First-principles data

With r2SCAN+D3(BJ), we obtain for WSTe (R3m, rhombohedral) ((0001) plane strained biaxially by +2%) a volume of 22.2 Å³ per atom.
With MACE-MPA-0 (machine-learned potential), we obtain for Zr2PdAu3 (P4mm, tetragonal) a volume of 18.8 Å³ per atom.
With r2SCAN+rVV10, we obtain for W2SnSe3S2Te (Cm, monoclinic) a volume of 23.1 Å³ per atom.
With DFT-r2SCAN, we obtain for ordered In1.25Al0.75NSb (R3m, rhombohedral) a volume of 21.5 Å³ per atom.
With PET-MAD-S 1.6 (machine-learned potential), we obtain for Ra4BiP3H4 (R3m, rhombohedral) a volume of 28.3 Å³ per atom.
Calculations on Ge4SSe2Te (Cmmm) with DFT-HSE06 yield a volume of 22.5 Å³ per atom.
With DFT-r2SCAN, we obtain for ordered Hg0.2Zn0.8Te (I-4m2, tetragonal) (under 4 GPa pressure) a volume of 27.8 Å³ per atom.
In experiments on unstrained Sn (Fd-3m), the volume is 34.19 Å³/atom (diffraction). Calculations on alpha-Sn (Fd-3m, cubic) ((001) plane strained biaxially by +1.2%) with DFT-PBEsol yield a volume of 35.2 Å³ per atom.